DFT (r2SCAN) gives FeCo2Al (#123) a V/N of 11 Å^3/atom.
rev-vdW-DF2 predicts that VF4 (P21/c) (spins ferromagnetic) has a V/N of 12 Å^3/atom. When VF4 (P21/c) is measured, the volume is 12.83 Å³/atom (diffraction).
DFT (LDA) predicts that C4Te6 (P21/c) (at 4 GPa) has a V/N of 21 Å^3/atom.
DFT (r2SCAN) gives NbV2Sn (#40) a V/N of 16 Å^3/atom.
MACE-MPA-0 (machine-learned potential) gives Ca5Ir3S12 (P-62m) a V/N of 21 Å^3/atom.
vdW-DF-cx gives KTlI2 (#166) (at 8 GPa) a V/N of 32 Å^3/atom.
DFT-PBEsol predicts that LiCrO2 (C2/m) (-1.5% biaxial strain in the (001) plane) has a V/N of 8 Å^3/atom. Experiment gives unstrained LiCrO2 (R-3m) a volume of 8.76 Å³/atom (diffraction).
DFT-PBEsol gives Cu2SnS2Se (#36) a V/N of 21 Å^3/atom.
HSE06+D3 predicts that TiPt2S2Se4 (Cm) has a V/N of 21 Å^3/atom.
DFT-PBEsol predicts that Sr2PdCd (#123) has a V/N of 28 Å^3/atom.
HISS+SOC predicts that AgAu2Pb (#36) has a V/N of 21 Å^3/atom.
r2SCAN+SOC predicts that RhPt8 (#139) (-1.5% uniaxial strain along [001]) has a V/N of 15 Å^3/atom.
PET-OMat-S (machine-learned potential) predicts that Co6PtNi2 (#164) has a V/N of 12 Å^3/atom.
hybrid DFT (HSE06) predicts that Sc4RhNi2Zn (#166) has a V/N of 17 Å^3/atom.
rigid-ion Morse (force field) gives γ-nickel orthosilicate (-0.5% uniaxial strain along [111]) a V/N of 9 Å^3/atom. Measurements on unstrained Ni2SiO4 (Fd-3m) find a volume of 9.30 Å³/atom (296 K, diffraction).
DFT-PBEsol gives BaVSe3 (Pm-3m) a V/N of 24 Å^3/atom. In the lab, BaVSe3 (P63/mmc) shows a volume of 24.87 Å³/atom (diffraction).
CHGNet 0.3.0+D3(BJ) (machine-learned potential) gives Ga3AlTeSe3 (#156) (+1.5% biaxial strain in the (0001) plane) a V/N of 25 Å^3/atom.
hybrid DFT (HSE06) gives Ni2In-type CaH2 (P63/mmc) (started as Cmcm) a V/N of 11 Å^3/atom. In experiments on CaH2 (Pnma), the volume is 12.23 Å³/atom (293 K, diffraction).
PET-OMat-S (machine-learned potential) predicts that Ca2Pt6Si (C2/m) has a V/N of 18 Å^3/atom.
MEAM (force field) gives Pt7Al (#225) (at 6 GPa) a V/N of 14 Å^3/atom.
DFT-PBEsol predicts that CdHg4Se2Te3 (#12) (at 1.5 GPa) has a V/N of 25 Å^3/atom.
hybrid DFT (HSE06) predicts that A15 V3Pt has a V/N of 14 Å^3/atom. In the lab, it shows a volume of 13.95 Å³/atom (diffraction).
Stillinger-Weber (force field) predicts that Cd7Se5Te2 (#160) has a V/N of 29 Å^3/atom.
r2SCAN+D3(BJ) predicts that MgPd2Ag (P4/mmm) has a V/N of 15 Å^3/atom.